Simulation summary

Crystal	Space group	Case	expt.	Functional	Remark	Work function φ [eV]
(100) NiAl surface	C2/m, no. 12	5.3 Å thick film	NiAl (CsCl structure (B2), Pm-3m): work function 4.81 eV ((110) face, photoemission low-energy cutoff)	DFT (r2SCAN)	-	4.52
(001) Cu3Al2 surface	C2/m, no. 12	15.5 Å thick film	-	DFT (PBEsol)	-	4.47
(001) CdO surface	Fm-3m, no. 225	11.6 Å thick film	-	DFT (LDA)	doubtful	5.19
δ-WN	P-6m2	(11-20) surface, 7.2 Å film	WN (phase not stated): work function 5 eV (capacitor top electrode material)	DFT (PBE)	-	4.52
(101) φ-AgIn2 surface	I4/mcm, no. 140	11.2 Å thick film	-	DFT (PBE)	-	3.97
(100) NiCu6 surface	C2/m, no. 12	4.1 Å thick film	-	DFT (PBEsol)	-	4.80
(11-20) MoP surface	P-6m2, no. 187	8.1 Å thick film	-	rev-vdW-DF2	-	4.88
Al2Ti	Fm-3m	(111) surface, 14.2 Å film	-	DFT (PBEsol)	doubtful: the cells may differ in a second way, such as a distortion that only some of them made, so their differences needn't come from the stated change	3.36
(110) Ti2CuAl surface	Pmmm, no. 47	6.9 Å thick film	-	DFT (r2SCAN)	-	4.32
ScInSb2Te6	-	neutral Te vacancy (VTe) (site 3 of 6) in a sheet, periodic cell with 20 atoms	-	DFT (PBE)	doubtful	4.29
CrAs	Pnma	(010) surface, 3.6 Å film	-	DFT (PBE)	-	5.06
TaN	-	(11-20)-cut slab, roughly 10 Å in thickness, outermost Ta sites occupied by Mo	-	DFT (PBEsol)	-	4.53
Li4BaN2	I41/amd	(110) surface, 5.5 Å film	-	DFT (PBE)	-	2.12
WMo2C3	Cm	(010) surface, 4.3 Å film	-	DFT (PBEsol)	-	4.44
rock-salt HfC	Fm-3m	(001) surface, 9.2 Å film	HfC (Fm-3m): work function 4.63 eV	DFT (LDA)	-	4.24
(010) HfTa2NbC4 surface	C2/m, no. 12	7.9 Å thick film	-	DFT (r2SCAN)	-	3.70
(010) W3Mo surface	Immm, no. 71	4.5 Å thick film	-	DFT (r2SCAN)	-	4.61
CoNiSi4	R-3m	(11-20) surface, 3.8 Å film	-	DFT (PBE)	-	4.75
WMo	Imma	(001) surface, 13.3 Å film	-	DFT (PBEsol)	-	4.79
MnCo	Pm-3m	(110) surface, 4.0 Å film	-	DFT (r2SCAN)	doubtful	4.34
(001) Zr2N surface	P4_2/mnm, no. 136	6.6 Å thick film	-	DFT (r2SCAN)	-	3.03
CoSi	-	(110) film, about 10 Å thick, with Ni for the outermost Co	-	DFT (PBE)	-	4.75
WMo2	Fmmm	(001) surface, 6.7 Å film	-	DFT (PBE)	-	4.28
W6C5	C2/m	(110) surface, 13.1 Å film	-	DFT (PBEsol)	-	4.35
(100) OsO2 surface	P4_2/mnm, no. 136	6.7 Å thick film	-	DFT (PBEsol)	-	5.39
(110) W4Mo surface	C2/m, no. 12	12.7 Å thick film	-	DFT (PBE)	-	4.42
(10-10) Mo3CrN4 surface	P-3m1, no. 164	9.7 Å thick film	-	DFT (r2SCAN)	doubtful	4.75
(11-20) VSiC2 surface	R3m, no. 160	9.3 Å thick film	-	DFT (PBE)	-	4.45
(11-20) ZrMoN2 surface	P-6m2, no. 187	8.8 Å thick film	-	DFT (PBEsol)	-	3.84
NbSnS3Se	Cm, no. 8	two-dimensional crystal, thickness 1 layer	-	DFT (LDA)	-	5.66
(100) D0a TaNi3 surface	-	4.2 Å thick film	-	DFT (PBE)	-	4.86
(100) Ta3Ga2 surface	P4/mbm, no. 127	10.3 Å thick film	-	DFT (PBE)	-	4.38